First-principles data

Task: estimate the r2SCAN+rVV10 result for PdTi2O6 in #162.
Answer: mass density 4.77 g cm⁻³, signed distance to the hull of all other phases (positive above) 189 meV/atom and cohesive energy per atom 5.72 eV/atom

Q: What does hybrid DFT (HSE06) give for BaAl2Se4 in #40?
A: The calculated min. direct gap is 4.00 eV.

Task: estimate the DD-r2SCANH result for antifluorite Mg2C.
Answer: difference between the lowest direct and fundamental band gaps (E_dir − Eg) in DD-r2SCANH 0.92 eV

Q: What does DFT-PBE give for BaTe2 in #205?
A: The average volume per atom is 47.6 Å³/atom.

Task: estimate the DFT (r2SCAN) result for Ba2Os2Ir2B in Imm2.
Answer: B0 116 GPa

When SrAl2O4 (P21) is measured, the volume is 13.71 Å³/atom (diffraction).
Q: What does DFT (r2SCAN) give for SrAl2O4 in #7?
A: The average volume per atom is 15.1 Å³/atom.

Task: estimate the r2SCAN+rVV10 result for BaCaSb in #139.
Answer: E_f -1.16 eV/atom

Q: What does DFT (r2SCAN) give for CaTmNiGe3 in #191?
A: The mass density is 6.76 g cm⁻³, the signed distance to the hull of all other phases (positive above) is 20 meV/atom and the D(EF) is 0.32 per eV per atom.

Q: What does hybrid DFT (HSE06) give for Hg11Br4Cl2 in #12?
A: The calculated VBM–CBM gap is 1.73 eV.

Q: What does DFT (r2SCAN) give for Ti2Ni2In in P4/mbm?
A: The shear modulus G is 73 GPa and the modulus of elasticity is 188 GPa.

Task: estimate the DFT-PBE result for Na3VCl6 in #14.
Answer: magnetization M 0.20 Bohr magnetons per atom

Task: estimate the DFT (r2SCAN) result for Co2Be7Si2 in Pm.
Answer: magnetization M 0.00 Bohr magnetons per atom

Q: What does DFT (r2SCAN) give for BaFeI4 in #11?
A: The calculated VBM–CBM gap is 0.85 eV.

Q: What does DFT (r2SCAN) give for NbMnSb in #216?
A: The average volume per atom is 18.8 Å³/atom.

Measurements on CuO (C2/c) find a shear modulus of 47 GPa (polycrystal, measured elastic data extrapolated to full density) and a Young's modulus of 125 GPa (polycrystal, measured elastic data extrapolated to full density).
Q: What does DFT-PBE give for CuO in #131?
A: The shear modulus G is 25 GPa and the modulus of elasticity is 72 GPa.

Q: What does r2SCAN+U+rVV10 give for NaCrPO4 in P21/m?
A: The min(E_non-FM) − EFM is -10.5 meV per magnetic atom.

Q: What does hybrid DFT (HSE06) give for Ba4Zr5O14 in #65?
A: The calculated min. direct gap is 4.79 eV.

Task: estimate the DFT (r2SCAN) result for Ge-III.
Answer: magnetization M 0.00 Bohr magnetons per atom

Task: estimate the optB86b-vdW result for PdSBr in #12.
Answer: magnetization M 0.00 Bohr magnetons per atom

In experiments on K2O2 (Cmce), the volume is 19.10 Å³/atom (diffraction).
Task: estimate the DFT (r2SCAN) result for K2O2 in #64.
Answer: average volume per atom 18.8 Å³/atom

Q: What does DFT-PBE give for LiLuAs in #129?
A: The magnetization M is 0.00 Bohr magnetons per atom.

Q: What does hybrid DFT (HSE06) give for ordered Ba0.5Ca0.5MoO4 in #82?
A: The calculated min. direct gap is 5.33 eV, the mass density is 4.58 g cm⁻³ and the signed distance to the hull of all other phases (positive above) is 32 meV/atom.

Task: estimate the DFT (r2SCAN) result for Ba3Au in P6322.
Answer: mass density 4.72 g cm⁻³, signed distance to the hull of all other phases (positive above) -15 meV/atom, cohesive energy per atom 2.82 eV/atom and D(EF) 0.81 per eV per atom

Q: What does DFT (r2SCAN) give for Gd2MnTe4 in Fd-3m?
A: The calculated VBM–CBM gap is 0.18 eV.